Computed values

| formula | space group | functional | stiffness matrix element C33 [GPa] | stiffness matrix element C44 [GPa] | stiffness matrix element C66 [GPa] | measured |
|---|---|---|---|---|---|---|
| A15 SiV₃ | - | r2SCAN meta-GGA | 336 | 79.6 | 79.6 | C44 81 GPa (A15) |
| CeAl2 | Fd-3m | vdW-DF3-opt2 | 160 | 40.2 | 40.2 | - |
| cubic perovskite Cl₃MnTl | #221 | r2SCAN+D4 | 71.0 | 18.9 | 18.9 | - |
| NaCaB₅O₆(OH)₆·5H₂O | #2 | r2SCAN0 | 67.5 | 18.8 | 13.1 | - |
| KNbO₃ (potassium niobium oxide) | #221 | revPBE | 357 | 92.1 | 92.1 | C44 90 GPa (cubic perovskite) |
| barite-type BaCrO₄ | - | optB86b-vdW | 106 | 2.2 | 18.7 | - |
| hexagonal CW | - | B3LYP | 988 | 305 | 245 | C33 972 GPa (single crystal), C44 328 GPa (single crystal) |
| NaO₆Si₂V | #15 | r2SCAN+rVV10 | 290 | 68.6 | 102 | - |
| N₂O₆Sr | #205 | revPBE+D3 | 38.6 | 15.2 | 15.2 | C44 15.9 GPa (293 K, ultrasonic) |
| cubic Lu₂O₃ | - | r2SCAN+D3 | 251 | 84.0 | 84.0 | - |
| alpha-Hf | - | r2SCAN+rVV10 | 208 | 61.4 | 61.0 | C33 197 GPa (experimental value quoted from Landolt-Börnstein), C44 55.7 GPa (hcp, 298 K), C66 55.1 GPa (hcp, single crystal, 173 K, contains 4.1 mass% Zr) |
| layered CoLiO₂ | #166 | r2SCAN meta-GGA | 247 | 70.0 | 147 | - |
| FeAl | Pm-3m | DFT (PBE) | 252 | 140 | 140 | - |
| Cs2AgBiBr6 | Fm-3m | vdW-DF3-opt2 | 47.2 | 7.6 | 7.6 | C44 10.1 GPa (single crystal, 293 K, Brillouin light scattering) |
| CInZr₂ MAX phase | - | revPBE+D3 | 245 | 84.9 | 101 | - |
| Li | Im-3m | BEEF-vdW | 17.6 | 12.0 | 12.0 | C44 10.8 GPa (bcc, single crystal, 78 K, adiabatic) |